Computed values

When PbMgOCl2 in C2/m is calculated with hybrid DFT (HSE06), the calculated VBM–CBM gap is 3.8 eV.
When KCuO in I4/mmm is calculated with DD-r2SCANH with spin-orbit coupling, the DD-r²SCANH direct–fundamental gap difference E$_g$,dir − E$_g$ is 0.08 eV.
When KLaTe$_2$ in R$\bar{3}$m is calculated with hybrid DFT (HSE06), the calculated smallest direct gap is 2.85 eV.
We ran PBEsol+U+V (U and V by linear response) on MnWI$_5$ in Ama2 (element: W) and found that its PBEsol+U+V max. site moment is 4.52 Bohr magnetons.
We ran r2SCAN+rVV10 on Cs$_2$AgSbCl$_6$ in P4/mmm and found that its mean atomic volume is 30 A^3/atom. In experiments on Cs2AgSbCl6 (Fm-3m), the volume is 30.32 Å³/atom (213 K, diffraction).
We ran DFT (r2SCAN) on UTi$_2$H$_6$ in R3 and found that its highest magnetic moment on any atom is 1.91 Bohr magnetons, its magnetic polarization J is 0.37 T, its absolute DOS spin polarization at E$_F$ is 47 % and its E(lowest non-FM order) − E(FM) is 5 meV per magnetic atom.
When ordered Sr$_{0.5}$Ca$_{0.5}$ZnSi in P$\bar{3}$m1 (NM calculation) is calculated with DFT (r2SCAN), the D$_{calc}$ is 3.89 g/cc, the E$_{coh}$ per atom is 3.22 eV per atom and the density of states at the Fermi level is 0.162 per eV per atom.
We ran DFT (r2SCAN) on ScPd$_2$Tl in Fm$\bar{3}$m and found that its formation energy per atom is -0.7 eV per atom.
When K$_2$B$_2$S$_3$O$_{13}$ in C2 is calculated with hybrid DFT (HSE06), the calculated smallest direct gap is 8.09 eV.
We ran DFT (r2SCAN) on K$_6$Ni$_2$O$_7$ in P$\bar{1}$ and found that its D$_{calc}$ is 2.94 g/cc, its energy relative to competing phases is 32 meV atom⁻¹ and its E$_{coh}$ per atom is 3.57 eV per atom.
When Pb$_2$GaCl$_7$ in Pmn2$_1$ is calculated with r2SCAN with spin-orbit coupling, the bandgap computed using r2SCAN with SOC is 3.54 eV.
We ran DFT (r2SCAN) on Rb$_2$NaGaAs$_2$ in Ibam and found that its high-frequency dielectric constant ε$_∞$ (r2SCAN) is 6.49.
We ran DFT (r2SCAN) on B2 LiF and found that its magnetic moment is 0.0 μB/atom.
We ran r2SCAN+rVV10 on inverse spinel CuFe$_2$O$_4$ in Imma and found that its D$_{calc}$ is 5.48 g/cc, its energy relative to competing phases is 29 meV atom⁻¹ and its E$_{coh}$ per atom is 5.06 eV per atom. Experimentally, CuFe2O4 (spinel, I41/amd) has a density of 5.35 g/cm³ (slow-cooled).
We ran DFT-PBE on RbFeCl₃ in Amm2, No. 38 and found that its magnetic moment is 0.0 μB/atom.
We ran DFT (r2SCAN) on Gd$_2$MnFeC$_4$ in Pm and found that its mean atomic volume is 13 A^3/atom.